{"compound": "MgZnO2", "space_group": "I41/amd", "system": "(001) surface, 6.4 Å film", "method": "PBE0@PBE", "computed smallest direct gap [eV]": 5.055, "expt.": "MgZnO2 (alloy, P63mc): band gap 4.5 eV (film)"}
{"compound": "PbMgO2", "space_group": "P4mm", "system": "two-dimensional (2D) nanosheet, 2 monolayers", "method": "PBE+D3(BJ)", "computed smallest direct gap [eV]": 2.383}